Calculated properties

In2TeSe (#187) | r²SCAN+D3(BJ) | lattice constant a: 4.172 Å | lattice constant c: 34.84 Å | density: 5.517 g/cm³ | mean distance to the nearest neighbour: 2.740 Å
Ge2SbGaTe5 (P3m1), -3% biaxial strain in the (0001) plane | rev-vdW-DF2 | lattice constant a: 4.069 Å | lattice constant c: 17.29 Å | density: 6.528 g/cm³ | mean distance to the nearest neighbour: 2.895 Å | shortest distance from Ga to its first shell of neighbours: 2.742 Å | longest distance from Ga to its first shell of neighbours: 3.076 Å
Lu4Ag2LiCuS8 (#8), -2.25% biaxial strain in the (001) plane | DFT-PBEsol | lattice constant a: 12.36 Å | lattice constant b: 7.538 Å | lattice constant c: 9.205 Å | density: 6.493 g/cm³ | mean distance to the nearest neighbour: 2.397 Å | shortest distance from Ag to its first shell of neighbours: 2.398 Å
CaLu2ZrCu4 (R-3m) | DFT-PBE | lattice constant a: 4.777 Å | lattice constant c: 23.89 Å | density: 7.761 g/cm³ | mean distance to the nearest neighbour: 2.827 Å | shortest distance from Zr to its first shell of neighbours: 2.777 Å | longest distance from Zr to its first shell of neighbours: 2.881 Å
Ta3W2C5 (Immm), +1% biaxial strain in the (001) plane | DFT-PBE | lattice constant a: 3.158 Å | lattice constant b: 4.478 Å | lattice constant c: 15.63 Å | density: 14.59 g/cm³ | mean distance to the nearest neighbour: 2.215 Å | shortest distance from W to its first shell of neighbours: 2.206 Å
CuBiSe2 (#59) | PBE+D3(BJ) | lattice constant a: 3.944 Å | lattice constant b: 4.145 Å | lattice constant c: 11.26 Å | density: 7.769 g/cm³ | mean distance to the nearest neighbour: 2.686 Å | shortest distance from Bi to its first shell of neighbours: 2.964 Å
CaTaNb2O6 (#38), -3% biaxial strain in the (100) plane | DFT-PBEsol | lattice constant a: 2.955 Å | lattice constant b: 11.34 Å | lattice constant c: 7.103 Å | density: 7.015 g/cm³ | mean distance to the nearest neighbour: 2.001 Å | shortest distance from Nb to its first shell of neighbours: 1.903 Å
InGaAs2 (#39), -1% uniaxial strain along [001] | DFT-r2SCAN | lattice constant a: 8.375 Å | lattice constant b: 8.353 Å | lattice constant c: 11.61 Å | density: 5.469 g/cm³ | mean distance to the nearest neighbour: 2.498 Å | shortest distance from Ga to its first shell of neighbours: 2.453 Å
Cu2PbO2 (#15) | DFT-r2SCAN | lattice constant a: 8.146 Å | lattice constant b: 8.340 Å | lattice constant c: 6.005 Å | density: 8.073 g/cm³ | mean distance to the nearest neighbour: 1.935 Å | β of the conventional cell: 132.4 ° [expt.: a = 8.223, b = 8.289, c = 6.015 Å (diffraction, on the paper's own axes)]
Hf2TiSnS8, two-dimensional (2D) nanosheet | DFT-PBEsol | lattice constant a: 3.551 Å | lattice constant b: 12.38 Å | mean distance to the nearest neighbour: 2.479 Å | height between the outermost atoms: 3.110 Å | shortest distance from S to its first shell of neighbours: 2.372 Å | longest distance from S to its first shell of neighbours: 2.630 Å
SnPt2Sb2Te6 (#160), -2% biaxial strain in the (0001) plane | rev-vdW-DF2 | lattice constant a: 4.080 Å | lattice constant c: 62.54 Å | density: 8.387 g/cm³ | mean distance to the nearest neighbour: 2.908 Å | shortest distance from Te to its first shell of neighbours: 2.679 Å | longest distance from Te to its first shell of neighbours: 3.326 Å
Ca4Mg7Zn (#38), +1% biaxial strain in the (001) plane | DFT-PBEsol | lattice constant a: 9.806 Å | lattice constant b: 6.219 Å | lattice constant c: 10.52 Å | density: 2.049 g/cm³ | mean distance to the nearest neighbour: 3.142 Å | shortest distance from Zn to its first shell of neighbours: 2.934 Å
Al2TaNbN4O2 (#1), -2.4% uniaxial strain along [100] | DFT-PBE | lattice constant a: 5.321 Å | lattice constant b: 5.870 Å | lattice constant c: 5.879 Å | density: 4.219 g/cm³ | mean distance to the nearest neighbour: 1.835 Å | shortest distance from N to its first shell of neighbours: 1.857 Å
GaAlNAs (#160), -0.75% biaxial strain in the (0001) plane | DFT-r2SCAN | lattice constant a: 3.563 Å | lattice constant c: 17.89 Å | density: 4.702 g/cm³ | mean distance to the nearest neighbour: 2.053 Å | shortest distance from Al to its first shell of neighbours: 1.871 Å | longest distance from Al to its first shell of neighbours: 1.871 Å
TaNbO5 (P21/m), -4.5% biaxial strain in the (001) plane | DFT-PBEsol | lattice constant a: 3.724 Å | lattice constant b: 3.659 Å | lattice constant c: 13.46 Å | density: 6.409 g/cm³ | mean distance to the nearest neighbour: 1.892 Å | shortest distance from O to its first shell of neighbours: 1.870 Å
Ba2ZrTiO6 (#123), -0.5% uniaxial strain along [001] | DFT-PBEsol | lattice constant a: 4.100 Å | lattice constant c: 8.079 Å | density: 6.234 g/cm³ | mean distance to the nearest neighbour: 2.166 Å | shortest distance from O to its first shell of neighbours: 1.925 Å | longest distance from O to its first shell of neighbours: 2.115 Å
NdFe5Ga7 (Imm2) | DFT-PBE | lattice constant a: 5.073 Å | lattice constant b: 8.752 Å | lattice constant c: 8.738 Å
Hf2ZrTiSi4 (Pm) | DFT-PBEsol | lattice constant a: 5.175 Å | lattice constant b: 3.728 Å | lattice constant c: 6.775 Å | density: 7.729 g/cm³ | mean distance to the nearest neighbour: 2.548 Å | β of the conventional cell: 90.61 °
TaNbMoSi6 (#3) | DFT-PBEsol | lattice constant a: 4.699 Å | lattice constant b: 6.533 Å | lattice constant c: 4.733 Å | density: 7.086 g/cm³ | mean distance to the nearest neighbour: 2.550 Å
SiGe (#187), -1% uniaxial strain along [11-20] | DFT-PBEsol | lattice constant a: 3.900 Å | lattice constant c: 6.449 Å | density: 3.962 g/cm³ | mean distance to the nearest neighbour: 2.373 Å | shortest distance from Si to its first shell of neighbours: 2.362 Å | longest distance from Si to its first shell of neighbours: 2.393 Å
CdSnS3, sheet | DFT-PBEsol | lattice constant a: 3.791 Å | mean distance to the nearest neighbour: 2.544 Å | height between the outermost atoms: 6.174 Å | shortest distance from Sn to its first shell of neighbours: 2.601 Å | longest distance from Sn to its first shell of neighbours: 2.660 Å
Sn2Ge2Se3Te (#6), +1.5% biaxial strain in the (001) plane | rev-vdW-DF2 | lattice constant a: 4.702 Å | lattice constant b: 4.148 Å | lattice constant c: 11.33 Å | density: 5.616 g/cm³ | mean distance to the nearest neighbour: 2.690 Å | shortest distance from Ge to its first shell of neighbours: 2.588 Å
Cd2Si2S3Te3 (#12) | rev-vdW-DF2 | lattice constant a: 18.73 Å | lattice constant b: 3.824 Å | lattice constant c: 7.044 Å | density: 5.327 g/cm³ | mean distance to the nearest neighbour: 2.504 Å | β of the conventional cell: 110.1 °
SrCaTi2O6 (#121), -0.8% biaxial strain in the (001) plane | DFT-PBEsol | lattice constant a: 5.369 Å | lattice constant c: 7.857 Å | density: 4.683 g/cm³ | mean distance to the nearest neighbour: 2.052 Å | shortest distance from O to its first shell of neighbours: 1.938 Å | longest distance from O to its first shell of neighbours: 1.964 Å